Relaxed structures from a DFT study of interstitial F in AlAs (F-43m)

They can include metastable forms, forms that only their symmetry keeps from distorting, and reference structures, such as a clean host or a free molecule. Many lattices were held, and may come from another functional.

A supercell with the defect (32 Al, 32 As and 1 F atoms, charge -1), relaxed in r2SCAN:
65
Lattice="0 11.3537 0 -11.3537 0 0 0 0 11.3537" pbc="T T T"
Al -5.654 0.008 0.003
Al -0.009 0.016 0.009
Al -2.86 2.85 0.006
Al -5.721 5.637 0.019
Al -0.024 5.763 0.025
Al -2.859 8.513 0.006
As -7.186 4.159 1.328
As -4.259 1.427 1.438
As -1.415 4.27 1.416
As -9.925 7.124 1.447
As -4.278 7.076 1.416
As -7.094 9.947 1.42
As -1.428 9.915 1.428
As -9.96 1.403 1.494
Al -5.708 2.867 2.805
Al -8.493 5.637 2.791
Al -2.843 5.677 2.844
Al -5.679 8.511 2.833
Al -2.837 11.352 2.838
Al -8.509 0.008 2.858
Al -0.005 2.85 2.861
Al -0.005 8.513 2.859
As -7.098 7.076 4.236
As -7.076 1.427 4.255
As -1.437 1.427 4.26
As -4.257 4.247 4.257
As -9.934 4.28 4.257
As -1.415 7.075 4.279
As -9.933 9.933 4.257
As -4.257 9.927 4.258
Al -0.002 0.008 5.655
Al -8.506 2.85 5.652
Al -2.804 2.867 5.708
Al -0.018 5.637 5.722
Al -5.668 5.677 5.669
Al -8.507 8.513 5.654
Al -2.833 8.511 5.68
Al -5.675 11.352 5.675
As -9.907 1.403 7.021
As -4.254 1.427 7.077
As -7.098 4.27 7.099
As -9.942 7.124 7.068
As -4.236 7.075 7.099
As -7.086 9.915 7.087
As -1.42 9.947 7.094
As -1.327 4.159 7.187
Al -8.503 0.017 8.504
Al -2.857 0.007 8.51
Al -5.651 2.85 8.507
Al -2.79 5.637 8.494
Al -8.487 5.763 8.488
Al -11.349 8.527 8.517
Al -5.653 8.513 8.507
Al -11.128 2.695 8.738
As -7.02 1.403 9.908
F -9.933 1.712 9.934
As -4.257 4.28 9.934
As -9.933 4.489 9.934
As -7.067 7.124 9.943
As -1.446 7.124 9.926
As -9.934 9.933 9.934
As -4.257 9.933 9.934
As -1.494 1.402 9.961
Al -8.736 2.696 11.13
Al -8.517 8.527 11.349

A supercell with the defect (108 Al, 108 As and 1 F atoms, charge -1), relaxed in r2SCAN:
217
Lattice="0 17.0306 0 -17.0306 0 0 0 0 17.0306" pbc="T T T"
Al -11.329 -0.001 0.001
Al -5.677 0.002 0.002
Al -0.002 0.022 0.003
Al -2.861 2.846 0.009
Al -11.4 5.634 0.019
Al -0.025 5.761 0.025
Al -14.191 8.522 0.001
Al -8.527 8.505 0.002
Al -2.853 8.533 -0.001
Al -11.352 11.358 0.001
Al -5.687 11.352 0.003
Al -0.001 11.359 0.001
Al -8.511 14.191 -0.001
Al -2.842 14.19 0.007
As -12.869 4.16 1.323
As -9.93 1.425 1.428
As -4.268 1.42 1.434
As -7.097 4.26 1.419
As -1.415 4.266 1.415
As -15.605 7.127 1.449
As -9.953 7.077 1.411
As -4.26 7.101 1.421
As -12.769 9.94 1.422
As -7.105 9.927 1.421
As -1.422 9.94 1.423
As -15.611 12.775 1.423
As -9.933 12.777 1.422
As -4.266 12.767 1.422
As -12.775 15.62 1.417
As -7.098 15.613 1.423
As -1.421 15.601 1.422
As -15.635 1.4 1.498
Al -8.515 0.007 2.841
Al -5.683 2.842 2.844
Al -11.398 2.862 2.793
Al -14.173 5.634 2.792
Al -8.526 5.675 2.835
Al -2.835 5.678 2.835
Al -11.357 8.505 2.835
Al -5.681 8.513 2.841
Al -14.191 11.358 2.84
Al -8.519 11.351 2.838
Al -2.842 11.354 2.842
Al -11.357 14.201 2.834
Al -5.679 14.192 2.84
Al -0.007 14.19 2.842
Al -2.837 17.024 2.837
Al -14.19 -0.001 2.862
Al -0.009 2.846 2.861
Al 0.002 8.533 2.854
As -9.951 4.249 4.241
As -12.782 7.077 4.239
As -12.763 1.425 4.261
As -7.098 1.421 4.264
As -1.434 1.42 4.268
As -15.609 4.269 4.261
As -4.259 4.263 4.259
As -7.101 7.092 4.257
As -1.421 7.101 4.26
As -15.608 9.946 4.269
As -9.938 9.928 4.254
As -4.261 9.931 4.261
As -12.77 12.777 4.258
As -7.098 12.769 4.258
As -1.422 12.767 4.266
As -15.614 15.601 4.268
As -9.934 15.613 4.258
As -4.261 15.61 4.261
Al -11.35 0.006 5.676
Al -5.678 0.001 5.678
Al -0.002 0.002 5.677
Al -14.193 2.84 5.673
Al -8.522 2.844 5.669
Al -2.844 2.841 5.683
Al -17.028 5.681 5.678
Al -11.356 5.675 5.665
Al -5.678 5.678 5.678
Al -14.19 8.504 5.664
Al -8.517 8.513 5.675
Al -2.841 8.513 5.682
Al -11.353 11.351 5.672
Al -5.678 11.352 5.678
Al -0.002 11.352 5.687
Al -14.192 14.19 5.68
Al -8.516 14.192 5.675
Al -2.84 14.192 5.679
As -15.611 1.42 7.096
As -9.928 1.421 7.094
As -4.264 1.421 7.098
As -12.773 4.26 7.095
As -7.096 4.256 7.096
As -1.419 4.26 7.098
As -15.611 7.101 7.096
As -9.935 7.092 7.091
As -4.257 7.092 7.102
As -12.771 9.927 7.087
As -7.096 9.931 7.096
As -1.42 9.927 7.105
As -15.611 12.771 7.096
As -9.933 12.769 7.093
As -4.258 12.769 7.099
As -12.769 15.612 7.094
As -7.095 15.608 7.096
As -1.422 15.613 7.098
Al -14.189 0.002 8.514
Al -8.512 0.001 8.513
Al -2.84 0.007 8.516
Al -17.028 2.84 8.519
Al -11.347 2.841 8.508
Al -5.669 2.844 8.523
Al -14.194 5.68 8.514
Al -8.513 5.678 8.514
Al -2.835 5.675 8.526
Al -11.351 8.512 8.51
Al -5.675 8.513 8.517
Al -0.002 8.505 8.527
Al -14.189 11.351 8.505
Al -8.513 11.352 8.514
Al -2.838 11.351 8.52
Al -11.351 14.192 8.512
Al -5.675 14.192 8.517
Al 0.001 14.191 8.511
As -12.757 1.42 9.924
As -7.094 1.421 9.928
As -1.428 1.425 9.931
As -15.613 4.269 9.932
As -9.933 4.262 9.933
As -12.771 7.1 9.932
As -7.09 7.092 9.935
As -15.614 9.946 9.924
As -9.931 9.931 9.931
As -4.254 9.928 9.938
As -12.769 12.766 9.925
As -7.093 12.769 9.934
As -1.422 12.777 9.934
As -15.608 15.601 9.923
As -9.93 15.609 9.93
As -4.258 15.613 9.934
As -4.241 4.249 9.951
As -1.41 7.077 9.954
Al 0 -0.001 11.329
Al -14.183 2.845 11.331
Al -8.508 2.841 11.347
Al -14.193 8.532 11.338
Al -11.349 11.354 11.349
Al -14.184 14.189 11.349
Al -5.675 0.006 11.351
Al -2.793 2.862 11.398
Al -0.019 5.634 11.4
Al -11.357 5.677 11.357
Al -5.665 5.675 11.356
Al -8.51 8.512 11.351
Al -2.834 8.505 11.357
Al -5.672 11.351 11.354
Al -0.001 11.358 11.352
Al -8.512 14.192 11.351
Al -2.833 14.201 11.358
Al -11.354 17.023 11.354
As -15.586 1.399 12.694
As -15.617 7.126 12.743
As -9.923 1.42 12.758
As -4.261 1.425 12.764
As -12.777 4.265 12.778
As -7.094 4.26 12.773
As -9.932 7.1 12.771
As -4.239 7.077 12.782
As -12.769 9.94 12.769
As -7.086 9.927 12.772
As -1.422 9.94 12.77
As -15.611 12.775 12.768
As -9.925 12.766 12.769
As -4.258 12.777 12.77
As -12.769 15.6 12.769
As -7.094 15.612 12.769
As -1.417 15.62 12.775
As -1.323 4.161 12.87
Al -14.187 0.021 14.187
Al -8.514 0.002 14.189
Al -2.862 -0.001 14.191
Al -11.331 2.845 14.183
Al -5.672 2.84 14.194
Al -2.791 5.634 14.173
Al -8.514 5.68 14.194
Al -14.167 5.76 14.167
Al -11.338 8.532 14.193
Al -5.664 8.504 14.19
Al 0 8.522 14.191
Al -14.19 11.359 14.19
Al -8.504 11.351 14.189
Al -2.84 11.358 14.191
Al -17.025 14.196 14.196
Al -11.349 14.189 14.184
Al -5.68 14.19 14.192
Al -16.807 2.693 14.415
As -12.694 1.399 15.587
As -7.096 1.42 15.611
As -1.498 1.4 15.636
F -15.611 1.706 15.611
As -9.932 4.269 15.613
As -4.261 4.269 15.61
As -15.611 4.487 15.612
As -12.743 7.126 15.617
As -7.096 7.101 15.611
As -1.449 7.127 15.606
As -15.611 9.942 15.611
As -9.923 9.946 15.614
As -4.269 9.946 15.609
As -12.768 12.775 15.611
As -7.096 12.771 15.611
As -1.423 12.775 15.611
As -15.611 15.603 15.611
As -9.923 15.601 15.608
As -4.268 15.601 15.614
Al -14.415 2.693 16.808
Al -8.519 2.84 17.028
Al -5.678 5.681 17.029
Al -14.196 14.196 17.026

A supercell with the defect (32 Al, 32 As and 1 F atoms, charge -1), relaxed in HSE06 with r2SCAN's correction to the forces for the k-mesh:
65
Lattice="0 11.3524 0 -11.3524 0 0 0 0 11.3524" pbc="T T T"
Al -5.653 0.007 0.004
Al -0.004 0.021 0.005
Al -2.861 2.85 0.006
Al -5.72 5.637 0.02
Al -0.024 5.76 0.025
Al -2.856 8.513 0.006
As -7.185 4.159 1.328
As -4.259 1.427 1.438
As -1.416 4.269 1.416
As -9.924 7.122 1.446
As -4.277 7.076 1.416
As -7.093 9.945 1.42
As -1.424 9.917 1.425
As -9.957 1.404 1.494
Al -5.706 2.867 2.805
Al -8.491 5.637 2.791
Al -2.843 5.676 2.844
Al -5.678 8.51 2.833
Al -2.836 11.35 2.837
Al -8.508 0.007 2.858
Al -0.005 2.851 2.862
Al -0.005 8.513 2.857
As -7.098 7.076 4.237
As -7.075 1.427 4.255
As -1.438 1.427 4.259
As -4.256 4.247 4.257
As -9.932 4.28 4.257
As -1.415 7.076 4.277
As -9.932 9.931 4.257
As -4.256 9.927 4.257
Al -0.003 0.007 5.654
Al -8.505 2.851 5.65
Al -2.804 2.867 5.707
Al -0.019 5.637 5.721
Al -5.668 5.676 5.668
Al -8.505 8.514 5.655
Al -2.833 8.51 5.679
Al -5.675 11.35 5.676
As -9.908 1.404 7.019
As -4.254 1.427 7.076
As -7.097 4.269 7.098
As -9.941 7.122 7.068
As -4.236 7.076 7.098
As -7.089 9.917 7.089
As -1.419 9.945 7.094
As -1.327 4.158 7.186
Al -8.507 0.022 8.508
Al -2.857 0.007 8.509
Al -5.649 2.851 8.506
Al -2.79 5.637 8.492
Al -8.487 5.76 8.487
Al -11.347 8.524 8.516
Al -5.654 8.514 8.506
Al -11.132 2.696 8.731
As -7.018 1.404 9.908
F -9.932 1.699 9.932
As -4.256 4.28 9.933
As -9.932 4.479 9.933
As -7.067 7.122 9.942
As -1.446 7.122 9.925
As -9.933 9.929 9.933
As -4.256 9.931 9.933
As -1.494 1.404 9.958
Al -8.73 2.697 11.134
Al -8.516 8.524 11.348

A supercell with the defect (32 Al, 32 As and 1 F atoms, charge -1), relaxed in PBEsol with r2SCAN's correction to the forces for the k-mesh:
65
Lattice="0 11.3638 0 -11.3638 0 0 0 0 11.3638" pbc="T T T"
Al -5.657 0.007 0.005
Al -2.868 2.856 0.007
Al -5.729 5.641 0.024
Al -0.026 5.767 0.026
Al -2.858 8.523 0.008
As -7.199 4.154 1.324
As -4.262 1.429 1.442
As -1.417 4.272 1.417
As -9.932 7.128 1.45
As -4.281 7.082 1.417
As -1.418 9.932 1.419
As -7.1 9.955 1.421
As -9.964 1.408 1.501
Al -5.712 2.872 2.808
Al -8.497 5.641 2.792
Al -2.845 5.683 2.846
Al -5.683 8.52 2.836
Al -2.835 11.359 2.836
Al -8.514 0.006 2.864
Al -0.006 2.856 2.868
Al -0.007 8.523 2.859
As -7.105 7.082 4.24
As -7.079 1.429 4.26
As -1.442 1.429 4.263
As -9.943 4.29 4.262
As -4.26 4.251 4.261
As -1.416 7.082 4.282
As -9.943 9.94 4.262
As -4.26 9.938 4.261
Al -0.005 0.007 5.657
Al -8.514 2.855 5.653
Al -2.806 2.872 5.713
Al -0.024 5.641 5.73
Al -5.674 5.683 5.674
Al -8.513 8.522 5.661
Al -2.836 8.52 5.684
Al -5.683 11.359 5.683
As -9.92 1.408 7.024
As -4.259 1.429 7.08
As -7.104 4.272 7.105
As -9.953 7.128 7.074
As -4.239 7.081 7.106
As -7.1 9.928 7.101
As -1.421 9.955 7.101
As -1.323 4.153 7.2
Al -8.52 0.029 8.521
Al -2.864 0.006 8.515
Al -5.653 2.855 8.514
Al -2.791 5.64 8.498
Al -8.493 5.766 8.494
Al -11.359 8.532 8.525
Al -5.66 8.521 8.513
Al -11.148 2.699 8.737
As -7.023 1.408 9.92
F -9.944 1.677 9.945
As -4.261 4.29 9.943
As -9.942 4.482 9.943
As -1.449 7.129 9.933
As -9.942 9.938 9.943
As -4.261 9.94 9.944
As -1.501 1.408 9.965
As -7.073 7.128 9.954
Al -8.735 2.701 11.15
Al -11.359 0.033 11.36
Al -8.525 8.532 11.359
